Computed values

crystal	space group	functional	atomic volume [Å³/atom]	expt.
KCrWF7	#8	r²SCAN+U	13.8	-
Mn2Ni4InSn	I41/amd	r2SCAN	13.6	-
IrInSb	#216	r2SCAN	21.5	-
RbGd2CuS4	#63	PBE	24.3	volume 23.69 Å³/atom (153 K, diffraction)
Cs6HgBi2	#225	PBE	58.7	-
tapiolite-(Mn) (MnTa2O6)	-	PBE	12.0	MnTa2O6 (Pbcn): volume 11.71 Å³/atom (diffraction)
Eu5Au11In4	#87	PBE	23.1	-
Gd2Pd2Pt5	#5	r2SCAN	17.9	-